compound  symmetry  case  method  remark  result  experimental value
monoclinic Pb₂SSe  C2/m  -  WC  doubtful  direction-averaged hole mass mh (harmonic mean) 0.119 mₑ  -
SiCN2H5BrCl2  Pmm2  at 1 GPa  DFT-LDA  -  calculated bandgap 0.98 eV  -
4H-zinc sulfide  P6₃mc  -  DFT (PBEsol)  -  lattice constant a 3.785 angstrom; c lattice constant 12.39 angstrom; density ρ 4.208 g/cm^3; mean nearest-neighbor separation 2.319 angstrom  a = 3.82, c = 12.48 Å (4H); ZnS (α, P63mc): density 4.087 g/cm³
rhombohedral FeCo  R3̄m  -  DFT (PBE)  -  DOS near EF (about ±0.2 eV) 0.971 states/eV per atom; average Fermi velocity 3.112 10⁵ m/s; spin polarisation near the Fermi level -58.12 %; largest atomic spin magnetic moment 2.382 μ_B  FeCo (Pm-3m): ordered moment 2.8 μB (for Fe, ordered alloy, approximate, neutron diffraction and magnetization)
aluminum antimonide  -  -  TPSS  -  mean atomic volume 29.9 Å^3/atom  volume 28.86 Å³/atom (diffraction)
trigonal ScAl₃N₄  P3m1  -  hybrid DFT (HSE06)  -  calculated bandgap 4.35 eV  -
tetragonal zirconium monosulfide  P4/nmm  -  DFT (PBEsol)  -  DOS near EF (about ±0.2 eV) 0.647 states/eV per atom  -
V2O5  I4/mmm  -  DFT-LDA  doubtful: it includes the strain energy of another functional's geometry  heat of formation -2.41 eV/atom  V2O5 (Pmmn): formation enthalpy -373 kcal/mol (298 K)
tetragonal aluminum tantalate  P4̄m2  -  DFT (r2SCAN)  doubtful  electron effective mass 0.85 mₑ  -
LaB6  Pm-3m  -1.5% biaxial strain in the (001) plane  PET-OMat-S (machine-learned potential)  -  mean atomic volume 10.0 Å^3/atom  unstrained LaB6 (Pm-3m): volume 10.26 Å³/atom (diffraction)
monoclinic TiWAl₂Co₂  Pm  -  EAM (force field)  -  K0 145 GPa  -
hexagonal TiReGe  P6̄2m  +1% [112̄0] uniaxial strain  DFT (r2SCAN)  doubtful: the k-mesh, or the interpolation on it, may be too coarse  DOS near EF (about ±0.2 eV) 0.213 states/eV per atom  -